Calculated properties

At the r2SCAN level, P6 Pt4 Sr1 (C2/c) shows a lattice contribution to the thermal conductivity along a at 300 K (Boltzmann transport, r2SCAN functional) of 14.67 W/m·K, a b-axis lattice thermal conductivity at 300 K from the Boltzmann transport equation with r2SCAN of 15.80 W/m·K, a κph ∥ c (300 K, BTE, r2SCAN) of 12.80 W/m·K, a cutoff MFP giving half of the total lattice thermal conductivity at 300 K by the BTE with the r2SCAN meta-GGA of 92.4 nm, a mean κ_lat at 300 K with no phonon–isotope scattering (r2SCAN phonon BTE) of 14.57 W/m·K and a four-phonon scattering fraction for heat-carrying modes at 300 K from the Boltzmann transport equation with r2SCAN of 3.7 %.

According to r2SCAN+rVV10, Ag1 Au1 Se3 Si1 (Cc) has a lattice contribution to the thermal conductivity along a at 300 K (Boltzmann transport, r2SCAN functional) of 0.49 W/m·K, a b-axis lattice thermal conductivity at 300 K from the Boltzmann transport equation with r2SCAN of 0.41 W/m·K, a κph ∥ c (300 K, BTE, r2SCAN) of 0.58 W/m·K, a cutoff MFP giving half of the total lattice thermal conductivity at 300 K by the BTE with the r2SCAN meta-GGA of 20.8 nm, a mean κ_lat at 300 K with no phonon–isotope scattering (r2SCAN phonon BTE) of 0.50 W/m·K and a four-phonon scattering fraction for heat-carrying modes at 300 K from the Boltzmann transport equation with r2SCAN of 22.6 %.

According to r2SCAN, Ge2 O6 Ti1 (C2/c) has a lattice contribution to the thermal conductivity along a at 300 K (Boltzmann transport, r2SCAN functional) of 2.65 W/m·K, a b-axis lattice thermal conductivity at 300 K from the Boltzmann transport equation with r2SCAN of 2.73 W/m·K, a κph ∥ c (300 K, BTE, r2SCAN) of 4.85 W/m·K, a cutoff MFP giving half of the total lattice thermal conductivity at 300 K by the BTE with the r2SCAN meta-GGA of 6.5 nm, a mean κ_lat at 300 K with no phonon–isotope scattering (r2SCAN phonon BTE) of 3.38 W/m·K and a four-phonon scattering fraction for heat-carrying modes at 300 K from the Boltzmann transport equation with r2SCAN of 29.5 %.

At the r2SCAN level, Ca2TaNbO4F2 (Pbcm) shows a lattice contribution to the thermal conductivity along a at 300 K (Boltzmann transport, r2SCAN functional) of 16.22 W/m·K, a b-axis lattice thermal conductivity at 300 K from the Boltzmann transport equation with r2SCAN of 3.81 W/m·K, a κph ∥ c (300 K, BTE, r2SCAN) of 18.86 W/m·K, a cutoff MFP giving half of the total lattice thermal conductivity at 300 K by the BTE with the r2SCAN meta-GGA of 53.7 nm, a mean κ_lat at 300 K with no phonon–isotope scattering (r2SCAN phonon BTE) of 13.18 W/m·K and a four-phonon scattering fraction for heat-carrying modes at 300 K from the Boltzmann transport equation with r2SCAN of 6.7 %.

At the r2SCAN level, w-AlN shows a lattice contribution to the thermal conductivity along a at 300 K (Boltzmann transport, r2SCAN functional) of 349.45 W/m·K, a b-axis lattice thermal conductivity at 300 K from the Boltzmann transport equation with r2SCAN of 349.45 W/m·K, a κph ∥ c (300 K, BTE, r2SCAN) of 311.56 W/m·K, a cutoff MFP giving half of the total lattice thermal conductivity at 300 K by the BTE with the r2SCAN meta-GGA of 272.6 nm, a mean κ_lat at 300 K with no phonon–isotope scattering (r2SCAN phonon BTE) of 337.14 W/m·K and a four-phonon scattering fraction for heat-carrying modes at 300 K from the Boltzmann transport equation with r2SCAN of 2.1 %. Experiment gives it a thermal conductivity of 170 W/(m K) (packaging ceramic) and a thermal conductivity of 285 W/(m K) (wurtzite, 300 K, highest measured value).

According to r2SCAN+rVV10, Cu3 S3 Se1 V1 (Pmn2₁) has a lattice contribution to the thermal conductivity along a at 300 K (Boltzmann transport, r2SCAN functional) of 3.05 W/m·K, a b-axis lattice thermal conductivity at 300 K from the Boltzmann transport equation with r2SCAN of 2.91 W/m·K, a κph ∥ c (300 K, BTE, r2SCAN) of 3.86 W/m·K, a cutoff MFP giving half of the total lattice thermal conductivity at 300 K by the BTE with the r2SCAN meta-GGA of 71.8 nm, a mean κ_lat at 300 K with no phonon–isotope scattering (r2SCAN phonon BTE) of 3.31 W/m·K and a four-phonon scattering fraction for heat-carrying modes at 300 K from the Boltzmann transport equation with r2SCAN of 23.8 %.

According to r2SCAN, Be1 Pd2 S3 (C2/m) has a lattice contribution to the thermal conductivity along a at 300 K (Boltzmann transport, r2SCAN functional) of 15.65 W/m·K, a b-axis lattice thermal conductivity at 300 K from the Boltzmann transport equation with r2SCAN of 33.98 W/m·K, a κph ∥ c (300 K, BTE, r2SCAN) of 15.72 W/m·K, a cutoff MFP giving half of the total lattice thermal conductivity at 300 K by the BTE with the r2SCAN meta-GGA of 144.7 nm, a mean κ_lat at 300 K with no phonon–isotope scattering (r2SCAN phonon BTE) of 23.51 W/m·K and a four-phonon scattering fraction for heat-carrying modes at 300 K from the Boltzmann transport equation with r2SCAN of 7.9 %.

At the r2SCAN level, Be2 Ge1 N4 Si1 (Pmn2₁) shows a lattice contribution to the thermal conductivity along a at 300 K (Boltzmann transport, r2SCAN functional) of 93.03 W/m·K, a b-axis lattice thermal conductivity at 300 K from the Boltzmann transport equation with r2SCAN of 69.80 W/m·K, a κph ∥ c (300 K, BTE, r2SCAN) of 83.97 W/m·K, a cutoff MFP giving half of the total lattice thermal conductivity at 300 K by the BTE with the r2SCAN meta-GGA of 278.7 nm, a mean κ_lat at 300 K with no phonon–isotope scattering (r2SCAN phonon BTE) of 95.94 W/m·K and a four-phonon scattering fraction for heat-carrying modes at 300 K from the Boltzmann transport equation with r2SCAN of 1.0 %.

At the r2SCAN level, Co1 Nb1 Sn1 (F-43m) shows a lattice contribution to the thermal conductivity along a at 300 K (Boltzmann transport, r2SCAN functional) of 22.62 W/m·K, a b-axis lattice thermal conductivity at 300 K from the Boltzmann transport equation with r2SCAN of 22.62 W/m·K, a κph ∥ c (300 K, BTE, r2SCAN) of 22.62 W/m·K, a cutoff MFP giving half of the total lattice thermal conductivity at 300 K by the BTE with the r2SCAN meta-GGA of 56.6 nm, a mean κ_lat at 300 K with no phonon–isotope scattering (r2SCAN phonon BTE) of 23.33 W/m·K and a four-phonon scattering fraction for heat-carrying modes at 300 K from the Boltzmann transport equation with r2SCAN of 3.1 %. Measurements on it find a thermal conductivity of 9.8 W/(m K) (polycrystal, 323 K, less the electrons' part, laser flash) and a thermal conductivity of 10.8 W/(m K) (polycrystal, 95% dense, 295 K, less the electrons' part, laser flash).

At the r2SCAN level, Ag1 Al1 Cd2 S4 (I-42m) shows a lattice contribution to the thermal conductivity along a at 300 K (Boltzmann transport, r2SCAN functional) of 2.29 W/m·K, a b-axis lattice thermal conductivity at 300 K from the Boltzmann transport equation with r2SCAN of 2.29 W/m·K, a κph ∥ c (300 K, BTE, r2SCAN) of 2.11 W/m·K, a cutoff MFP giving half of the total lattice thermal conductivity at 300 K by the BTE with the r2SCAN meta-GGA of 82.7 nm, a mean κ_lat at 300 K with no phonon–isotope scattering (r2SCAN phonon BTE) of 2.24 W/m·K and a four-phonon scattering fraction for heat-carrying modes at 300 K from the Boltzmann transport equation with r2SCAN of 28.1 %.

According to r2SCAN, Ag2 O2 Zn1 (C2/c) has a lattice contribution to the thermal conductivity along a at 300 K (Boltzmann transport, r2SCAN functional) of 2.58 W/m·K, a b-axis lattice thermal conductivity at 300 K from the Boltzmann transport equation with r2SCAN of 1.56 W/m·K, a κph ∥ c (300 K, BTE, r2SCAN) of 4.21 W/m·K, a cutoff MFP giving half of the total lattice thermal conductivity at 300 K by the BTE with the r2SCAN meta-GGA of 7.6 nm, a mean κ_lat at 300 K with no phonon–isotope scattering (r2SCAN phonon BTE) of 2.97 W/m·K and a four-phonon scattering fraction for heat-carrying modes at 300 K from the Boltzmann transport equation with r2SCAN of 23.0 %.

At the r2SCAN+rVV10 level, Nb2SiTe4 (P-1) shows a lattice contribution to the thermal conductivity along a at 300 K (Boltzmann transport, r2SCAN functional) of 18.58 W/m·K, a b-axis lattice thermal conductivity at 300 K from the Boltzmann transport equation with r2SCAN of 3.25 W/m·K, a κph ∥ c (300 K, BTE, r2SCAN) of 17.56 W/m·K, a cutoff MFP giving half of the total lattice thermal conductivity at 300 K by the BTE with the r2SCAN meta-GGA of 127.7 nm, a mean κ_lat at 300 K with no phonon–isotope scattering (r2SCAN phonon BTE) of 13.00 W/m·K and a four-phonon scattering fraction for heat-carrying modes at 300 K from the Boltzmann transport equation with r2SCAN of 2.3 %.

At the r2SCAN level, Bi1 La1 O4 (C2/c) shows a lattice contribution to the thermal conductivity along a at 300 K (Boltzmann transport, r2SCAN functional) of 5.39 W/m·K, a b-axis lattice thermal conductivity at 300 K from the Boltzmann transport equation with r2SCAN of 3.71 W/m·K, a κph ∥ c (300 K, BTE, r2SCAN) of 4.76 W/m·K, a cutoff MFP giving half of the total lattice thermal conductivity at 300 K by the BTE with the r2SCAN meta-GGA of 28.5 nm, a mean κ_lat at 300 K with no phonon–isotope scattering (r2SCAN phonon BTE) of 4.36 W/m·K and a four-phonon scattering fraction for heat-carrying modes at 300 K from the Boltzmann transport equation with r2SCAN of 5.0 %.

According to r2SCAN, Ca1 Hf1 O7 Si2 (C2) has a lattice contribution to the thermal conductivity along a at 300 K (Boltzmann transport, r2SCAN functional) of 2.87 W/m·K, a b-axis lattice thermal conductivity at 300 K from the Boltzmann transport equation with r2SCAN of 2.34 W/m·K, a κph ∥ c (300 K, BTE, r2SCAN) of 3.93 W/m·K, a cutoff MFP giving half of the total lattice thermal conductivity at 300 K by the BTE with the r2SCAN meta-GGA of 10.2 nm, a mean κ_lat at 300 K with no phonon–isotope scattering (r2SCAN phonon BTE) of 3.05 W/m·K and a four-phonon scattering fraction for heat-carrying modes at 300 K from the Boltzmann transport equation with r2SCAN of 20.6 %.

At the r2SCAN+rVV10 level, Ge1 Sb1 Se1 (C2/m) shows a lattice contribution to the thermal conductivity along a at 300 K (Boltzmann transport, r2SCAN functional) of 1.23 W/m·K, a b-axis lattice thermal conductivity at 300 K from the Boltzmann transport equation with r2SCAN of 5.80 W/m·K, a κph ∥ c (300 K, BTE, r2SCAN) of 2.49 W/m·K, a cutoff MFP giving half of the total lattice thermal conductivity at 300 K by the BTE with the r2SCAN meta-GGA of 25.3 nm, a mean κ_lat at 300 K with no phonon–isotope scattering (r2SCAN phonon BTE) of 3.24 W/m·K and a four-phonon scattering fraction for heat-carrying modes at 300 K from the Boltzmann transport equation with r2SCAN of 19.0 %.

At the r2SCAN level, BeGeP2 (I-42d) shows a lattice contribution to the thermal conductivity along a at 300 K (Boltzmann transport, r2SCAN functional) of 66.40 W/m·K, a b-axis lattice thermal conductivity at 300 K from the Boltzmann transport equation with r2SCAN of 66.40 W/m·K, a κph ∥ c (300 K, BTE, r2SCAN) of 69.90 W/m·K, a cutoff MFP giving half of the total lattice thermal conductivity at 300 K by the BTE with the r2SCAN meta-GGA of 523.5 nm, a mean κ_lat at 300 K with no phonon–isotope scattering (r2SCAN phonon BTE) of 80.68 W/m·K and a four-phonon scattering fraction for heat-carrying modes at 300 K from the Boltzmann transport equation with r2SCAN of 5.4 %.

At the r2SCAN level, hexagonal Dy₂O₃ shows a lattice contribution to the thermal conductivity along a at 300 K (Boltzmann transport, r2SCAN functional) of 5.97 W/m·K, a b-axis lattice thermal conductivity at 300 K from the Boltzmann transport equation with r2SCAN of 5.97 W/m·K, a κph ∥ c (300 K, BTE, r2SCAN) of 5.61 W/m·K, a cutoff MFP giving half of the total lattice thermal conductivity at 300 K by the BTE with the r2SCAN meta-GGA of 15.1 nm, a mean κ_lat at 300 K with no phonon–isotope scattering (r2SCAN phonon BTE) of 5.87 W/m·K and a four-phonon scattering fraction for heat-carrying modes at 300 K from the Boltzmann transport equation with r2SCAN of 13.2 %.

According to r2SCAN, monoclinic Cu₂GeS₃ has a lattice contribution to the thermal conductivity along a at 300 K (Boltzmann transport, r2SCAN functional) of 6.18 W/m·K, a b-axis lattice thermal conductivity at 300 K from the Boltzmann transport equation with r2SCAN of 5.95 W/m·K, a κph ∥ c (300 K, BTE, r2SCAN) of 6.14 W/m·K, a cutoff MFP giving half of the total lattice thermal conductivity at 300 K by the BTE with the r2SCAN meta-GGA of 136.5 nm, a mean κ_lat at 300 K with no phonon–isotope scattering (r2SCAN phonon BTE) of 6.05 W/m·K and a four-phonon scattering fraction for heat-carrying modes at 300 K from the Boltzmann transport equation with r2SCAN of 13.0 %. Measurements on Cu2GeS3 (Cc) find a thermal conductivity of 1.2 W/(m K) (polycrystal, 298 K).

According to r2SCAN, Cd1 Ge1 Rb2 Te6 Zn2 (P2₁2₁2₁) has a lattice contribution to the thermal conductivity along a at 300 K (Boltzmann transport, r2SCAN functional) of 0.42 W/m·K, a b-axis lattice thermal conductivity at 300 K from the Boltzmann transport equation with r2SCAN of 0.45 W/m·K, a κph ∥ c (300 K, BTE, r2SCAN) of 0.68 W/m·K, a cutoff MFP giving half of the total lattice thermal conductivity at 300 K by the BTE with the r2SCAN meta-GGA of 18.3 nm, a mean κ_lat at 300 K with no phonon–isotope scattering (r2SCAN phonon BTE) of 0.52 W/m·K and a four-phonon scattering fraction for heat-carrying modes at 300 K from the Boltzmann transport equation with r2SCAN of 9.4 %.

At the r2SCAN level, ZrCoSb (P63mc) (remark: without scattering by electrons; metallic, and in good metals electrons carry most of the heat; the lattice part leaves out scattering by electrons, so may be too high) shows a lattice contribution to the thermal conductivity along a at 300 K (Boltzmann transport, r2SCAN functional) of 9.64 W/m·K, a b-axis lattice thermal conductivity at 300 K from the Boltzmann transport equation with r2SCAN of 9.64 W/m·K, a κph ∥ c (300 K, BTE, r2SCAN) of 11.33 W/m·K, a mean κ_lat at 300 K with no phonon–isotope scattering (r2SCAN phonon BTE) of 10.41 W/m·K and a largest eigenvalue of κ_lat (r2SCAN, phonon BTE, T = 300 K) of 11.33 W/m·K. In the lab, ZrCoSb (F-43m) shows a thermal conductivity of 15 W/(m K) (300 K) and a thermal conductivity of 21 W/(m K) (polycrystal, 300 K).

At the r2SCAN level, FeAlN2 (P-4m2) (remark: without scattering by spins) shows a lattice contribution to the thermal conductivity along a at 300 K (Boltzmann transport, r2SCAN functional) of 102.80 W/m·K, a b-axis lattice thermal conductivity at 300 K from the Boltzmann transport equation with r2SCAN of 102.80 W/m·K, a κph ∥ c (300 K, BTE, r2SCAN) of 83.67 W/m·K, a mean κ_lat at 300 K with no phonon–isotope scattering (r2SCAN phonon BTE) of 98.15 W/m·K and a largest eigenvalue of κ_lat (r2SCAN, phonon BTE, T = 300 K) of 102.80 W/m·K.

At the r2SCAN+rVV10 level, 2H-MoS₂ (P6₃/mmc) shows a lattice contribution to the thermal conductivity along a at 300 K (Boltzmann transport, r2SCAN functional) of 100.12 W/m·K, a b-axis lattice thermal conductivity at 300 K from the Boltzmann transport equation with r2SCAN of 100.12 W/m·K, a κph ∥ c (300 K, BTE, r2SCAN) of 4.34 W/m·K, a cutoff MFP giving half of the total lattice thermal conductivity at 300 K by the BTE with the r2SCAN meta-GGA of 158.1 nm, a mean κ_lat at 300 K with no phonon–isotope scattering (r2SCAN phonon BTE) of 81.65 W/m·K and a four-phonon scattering fraction for heat-carrying modes at 300 K from the Boltzmann transport equation with r2SCAN of 1.6 %. In the lab, MoS2 (P63/mmc) shows a thermal conductivity of 52 W/(m K) (in the basal plane, 298 K, few-layer, laser-power-dependent Raman) and a thermal conductivity of 4.75 W/(m K) (along c, 295 K, time-domain thermoreflectance).

According to r2SCAN, β-Rh₂O₃ has a lattice contribution to the thermal conductivity along a at 300 K (Boltzmann transport, r2SCAN functional) of 49.86 W/m·K, a b-axis lattice thermal conductivity at 300 K from the Boltzmann transport equation with r2SCAN of 41.91 W/m·K, a κph ∥ c (300 K, BTE, r2SCAN) of 31.75 W/m·K, a cutoff MFP giving half of the total lattice thermal conductivity at 300 K by the BTE with the r2SCAN meta-GGA of 151.8 nm, a mean κ_lat at 300 K with no phonon–isotope scattering (r2SCAN phonon BTE) of 41.69 W/m·K and a four-phonon scattering fraction for heat-carrying modes at 300 K from the Boltzmann transport equation with r2SCAN of 1.6 %.

According to r2SCAN, NbFeSb half-Heusler has a lattice contribution to the thermal conductivity along a at 300 K (Boltzmann transport, r2SCAN functional) of 30.50 W/m·K, a b-axis lattice thermal conductivity at 300 K from the Boltzmann transport equation with r2SCAN of 30.50 W/m·K, a κph ∥ c (300 K, BTE, r2SCAN) of 30.50 W/m·K, a cutoff MFP giving half of the total lattice thermal conductivity at 300 K by the BTE with the r2SCAN meta-GGA of 53.7 nm, a mean κ_lat at 300 K with no phonon–isotope scattering (r2SCAN phonon BTE) of 30.83 W/m·K and a four-phonon scattering fraction for heat-carrying modes at 300 K from the Boltzmann transport equation with r2SCAN of 3.2 %. Experimentally, it has a thermal conductivity of 17 W/(m K) (polycrystal, 295 K).

According to r2SCAN, pyrochlore La₂Hf₂O₇ (Fd-3m) has a lattice contribution to the thermal conductivity along a at 300 K (Boltzmann transport, r2SCAN functional) of 2.75 W/m·K, a b-axis lattice thermal conductivity at 300 K from the Boltzmann transport equation with r2SCAN of 2.75 W/m·K, a κph ∥ c (300 K, BTE, r2SCAN) of 2.75 W/m·K, a cutoff MFP giving half of the total lattice thermal conductivity at 300 K by the BTE with the r2SCAN meta-GGA of 19.6 nm, a mean κ_lat at 300 K with no phonon–isotope scattering (r2SCAN phonon BTE) of 2.75 W/m·K and a four-phonon scattering fraction for heat-carrying modes at 300 K from the Boltzmann transport equation with r2SCAN of 16.0 %.

According to r2SCAN, orthorhombic perovskite NaMgH₃ has a lattice contribution to the thermal conductivity along a at 300 K (Boltzmann transport, r2SCAN functional) of 6.33 W/m·K, a b-axis lattice thermal conductivity at 300 K from the Boltzmann transport equation with r2SCAN of 6.27 W/m·K, a κph ∥ c (300 K, BTE, r2SCAN) of 5.64 W/m·K, a cutoff MFP giving half of the total lattice thermal conductivity at 300 K by the BTE with the r2SCAN meta-GGA of 43.5 nm, a mean κ_lat at 300 K with no phonon–isotope scattering (r2SCAN phonon BTE) of 6.21 W/m·K and a four-phonon scattering fraction for heat-carrying modes at 300 K from the Boltzmann transport equation with r2SCAN of 12.0 %.

At the r2SCAN level, La2SiO5 (P21/c) shows a lattice contribution to the thermal conductivity along a at 300 K (Boltzmann transport, r2SCAN functional) of 3.03 W/m·K, a b-axis lattice thermal conductivity at 300 K from the Boltzmann transport equation with r2SCAN of 2.65 W/m·K, a κph ∥ c (300 K, BTE, r2SCAN) of 3.45 W/m·K, a cutoff MFP giving half of the total lattice thermal conductivity at 300 K by the BTE with the r2SCAN meta-GGA of 33.2 nm, a mean κ_lat at 300 K with no phonon–isotope scattering (r2SCAN phonon BTE) of 3.10 W/m·K and a four-phonon scattering fraction for heat-carrying modes at 300 K from the Boltzmann transport equation with r2SCAN of 4.9 %.

According to r2SCAN+rVV10, MgZn3Te4 (I-42m) has a lattice contribution to the thermal conductivity along a at 300 K (Boltzmann transport, r2SCAN functional) of 12.96 W/m·K, a b-axis lattice thermal conductivity at 300 K from the Boltzmann transport equation with r2SCAN of 12.96 W/m·K, a κph ∥ c (300 K, BTE, r2SCAN) of 12.59 W/m·K, a cutoff MFP giving half of the total lattice thermal conductivity at 300 K by the BTE with the r2SCAN meta-GGA of 394.6 nm, a mean κ_lat at 300 K with no phonon–isotope scattering (r2SCAN phonon BTE) of 13.22 W/m·K and a four-phonon scattering fraction for heat-carrying modes at 300 K from the Boltzmann transport equation with r2SCAN of 21.8 %.

At the r2SCAN level, Mo1 Si2 (Pnma) (remark: without scattering by electrons; metallic, and in good metals electrons carry most of the heat; the lattice part leaves out scattering by electrons, so may be too high) shows a lattice contribution to the thermal conductivity along a at 300 K (Boltzmann transport, r2SCAN functional) of 27.61 W/m·K, a b-axis lattice thermal conductivity at 300 K from the Boltzmann transport equation with r2SCAN of 35.59 W/m·K, a κph ∥ c (300 K, BTE, r2SCAN) of 34.37 W/m·K, a mean κ_lat at 300 K with no phonon–isotope scattering (r2SCAN phonon BTE) of 38.83 W/m·K and a largest eigenvalue of κ_lat (r2SCAN, phonon BTE, T = 300 K) of 35.59 W/m·K. Experiment gives Mo1 Si2 (C11b, I4/mmm) a thermal conductivity of 58.9 W/(m K). Experiment gives Mo1 Si2 (tetragonal, I4/mmm) a thermal conductivity of 50 W/(m K).

At the r2SCAN level, LuHO (P21/c) shows a lattice contribution to the thermal conductivity along a at 300 K (Boltzmann transport, r2SCAN functional) of 14.71 W/m·K, a b-axis lattice thermal conductivity at 300 K from the Boltzmann transport equation with r2SCAN of 26.36 W/m·K, a κph ∥ c (300 K, BTE, r2SCAN) of 28.85 W/m·K, a cutoff MFP giving half of the total lattice thermal conductivity at 300 K by the BTE with the r2SCAN meta-GGA of 100.3 nm, a mean κ_lat at 300 K with no phonon–isotope scattering (r2SCAN phonon BTE) of 23.58 W/m·K and a four-phonon scattering fraction for heat-carrying modes at 300 K from the Boltzmann transport equation with r2SCAN of 3.0 %.

According to r2SCAN+rVV10, In27 Rb8 Sb19 (P-4) has a lattice contribution to the thermal conductivity along a at 300 K (Boltzmann transport, r2SCAN functional) of 0.68 W/m·K, a b-axis lattice thermal conductivity at 300 K from the Boltzmann transport equation with r2SCAN of 0.68 W/m·K, a κph ∥ c (300 K, BTE, r2SCAN) of 0.70 W/m·K, a cutoff MFP giving half of the total lattice thermal conductivity at 300 K by the BTE with the r2SCAN meta-GGA of 46.3 nm, a mean κ_lat at 300 K with no phonon–isotope scattering (r2SCAN phonon BTE) of 0.69 W/m·K and a four-phonon scattering fraction for heat-carrying modes at 300 K from the Boltzmann transport equation with r2SCAN of 13.6 %.

According to r2SCAN, Ag1 Al1 Mg2 S4 (I-42m) has a lattice contribution to the thermal conductivity along a at 300 K (Boltzmann transport, r2SCAN functional) of 3.61 W/m·K, a b-axis lattice thermal conductivity at 300 K from the Boltzmann transport equation with r2SCAN of 3.61 W/m·K, a κph ∥ c (300 K, BTE, r2SCAN) of 3.82 W/m·K, a cutoff MFP giving half of the total lattice thermal conductivity at 300 K by the BTE with the r2SCAN meta-GGA of 42.2 nm, a mean κ_lat at 300 K with no phonon–isotope scattering (r2SCAN phonon BTE) of 3.72 W/m·K and a four-phonon scattering fraction for heat-carrying modes at 300 K from the Boltzmann transport equation with r2SCAN of 23.2 %.